Lattice constant a: calculated and measured

Hf9Ni11 (I4/m): experiment: 9.801 Å (polycrystal, powder XRD); 9.79 Å (XRD) | calculated: r²SCAN 9.811 Å
B1 FeO: experiment: 4.299 Å (rock salt, 299 K); 4.31 Å (wüstite, rock-salt, non-stoichiometric, iron-deficient); 4.29 Å (cubic); 4.28 Å (face-centered cubic) | calculated: GGA-PBEsol 4.249 Å; LDA 2.74 Å; GGA-PBE 4.31 Å
FeS (P63/mmc): experiment: 3.43 Å (diffraction) | calculated: GGA-PBE 3.332 Å
ZrBr2 (R-3): experiment: 13.577 Å (Zr6I12 type, X-ray powder diffraction) | calculated: r²SCAN 13.67 Å
rutile-type TeO2: experiment: 4.799 Å (diffraction) | calculated: GGA-PBE 5.096 Å; GGA-PBEsol 5.047 Å
AlB12C2 (R-3m): experiment: 5.63 Å (rhombohedral, hexagonal axes) | calculated: GGA-PBEsol 5.608 Å
LuCo4Ge2 (P42/mnm): experiment: 7.199 Å (ZrFe4Si2 type) | calculated: GGA-PBE 7.195 Å
Th (Fm-3m): experiment: 5.08 Å (fcc) | calculated: r²SCAN 5.04 Å
Bi2O3 (Pn-3m): experiment: 5.45 Å (diffraction) | calculated: LDA 5.474 Å
DyVO4 (I41/amd): experiment: 7.12 Å (powder XRD); 7.145 Å (zircon type) | calculated: HSE 7.127 Å; HSE06+D3 7.064 Å; GGA-PBEsol 7.121 Å
Sr3ZnIrO6 (R-3c): experiment: 9.639 Å (powder X-ray diffraction); 9.633 Å (powder) | calculated: GGA-PBEsol 9.534 Å
gamma-LiFeO2 (I41/amd): experiment: 4.057 Å (LiFeO2 type); 4.047 Å (X-ray powder diffraction); 4.049 Å (tetragonal) | calculated: r²SCAN 4.076 Å
Nb3Se4 (P63/m): experiment: 10.007 Å (diffraction); 10.012 Å (Nb3Te4 type) | calculated: r²SCAN 10.12 Å; GGA-PBEsol 9.993 Å
FeCr2O4 (Fd-3m): experiment: 8.361 Å (spinel); 8.38 Å (spinel); 8.377 Å (spinel); 8.378 Å (powder) | calculated: PBE0 8.368 Å; HSE 8.369 Å; GGA-PBE 8.38 Å
L10 FePt (P4/mmm): experiment: 2.722 Å | calculated: PBE0 2.76 Å; r²SCAN 2.73 Å; LDA 2.66 Å
Zintl phase NaTl: experiment: 7.483 Å (diffraction) | calculated: GGA-PBE 7.682 Å; GGA-PBEsol 7.479 Å